First-principles data

PET-OMat-S (machine-learned potential) run on orthorhombic MnFe2CoNi8 (space group No. 25), (010) in-plane biaxial strain of -0.8% finished: volume = 11.0 Å³ per atom
GGA-PBEsol run on rhombohedral KBiO2 (space group No. 166) finished: volume = 17.2 Å³ per atom [expt.: KBiO2 (C2/c): volume 18.92 Å³/atom (diffraction)]
DFT-LDA run on wurtzite InSb (space group No. 186) finished: volume = 33.4 Å³ per atom [expt.: InSb (F-43m): volume 33.98 Å³/atom (diffraction)]
r²SCAN run on rhombohedral SrAl2HfO6 (space group No. 155), under 1.5 GPa finished: volume = 10.1 Å³ per atom